First-principles data

Formula, Space group, System, experiment, Functional, Calculated VBM–CBM gap [eV]
monoclinic TiGe2O6, No. 5, +2.25% biaxial strain in the (001) plane, -, WC, 3.80
monoclinic In6Se7, No. 11, -0.8% uniaxial strain along [010], unstrained In6Se7 (P21/m): band gap 0.52 eV (thermal activation of intrinsic conductivity), DFT (PBEsol), 0.00
rhombohedral Mn3SnN, No. 166, +1.6% biaxial strain in the (0001) plane, -, DFT (PBE), 0.00
monoclinic Ga3AlP2As2, No. 8, -, -, HSEsol, 1.82
tetragonal HfSe2 (hafnium diselenide), No. 137, -, "HfSe2 (phase not stated): band gap 1.13 eV (single crystal, 298 K, indirect, E perpendicular to c, optical transmission)", HSE06@PBE, 0.97
cubic cesium silver antimony chloride, -, -, -, HSE06@PBE, 2.18
monoclinic BiMn2VO7, No. 8, -, -, DFT (PBE), 0.63
tetragonal BaPbZr2O6, No. 123, +1% biaxial strain in the (001) plane, -, DFT-LDA, 3.27
tetragonal Ba3Bi2O6, No. 139, -, -, rSCAN, 0.57
orthorhombic Mo2S3Se, No. 31, -, "Mo2S3Se (alloy, P63/mmc): optical gap 1.79 eV (1 layer, photoluminescence)", HSE06@PBE, 1.23
InGa3Al2N6, Cm, -, -, r2SCAN+D3(BJ), 2.10
GeBi2Te4, -, "sheet, +2% uniaxial strain along a shortest lattice vector", -, PBE0@PBE, 1.23
trigonal GeV7C7Sn, No. 156, -, -, r2SCAN meta-GGA, 0.00
rhombohedral OsAgS3, No. 161, -1% biaxial strain in the (0001) plane, -, revPBE, 0.00
tetragonal Ba2TiZrO6, No. 123, at 4.5 GPa, "Ba2TiZrO6 (alloy, Pm-3m) at ambient pressure: band gap 3.3 eV (diffuse reflectance)", DFT-LDA, 1.85
rhombohedral LaYAl2O6, No. 155, at 8 GPa, -, HSE06@PBE, 6.62
rocksalt potassium chloride, No. 225, at 4 GPa, "KCl (NaCl type, Fm-3m) at ambient pressure: band gap 8.5 eV", r2SCAN meta-GGA, 6.40
FeO, Fm-3m, +1.6% biaxial strain in the (111) plane, -, DFT-LDA, 0.00
tetragonal GeHf5N8, No. 82, -, -, DFT (PBEsol), 1.70
InGaPSb, Pmm2, "+2% biaxial strain in the (001) plane, other dimensions held", -, PBE+D3(BJ), 0.00
IrNiCu4Ga4, P4mm, -, -, DFT (PBEsol), 0.00
orthorhombic CoNiSi2, No. 26, -1.6% biaxial strain in the (001) plane, -, DFT (PBE), 0.00
monoclinic WMo2VTe8, No. 6, -1.2% biaxial strain in the (001) plane, -, DFT-LDA, 0.00
orthorhombic Co4Ni3Cu, No. 47, -, -, optB86b-vdW, 0.00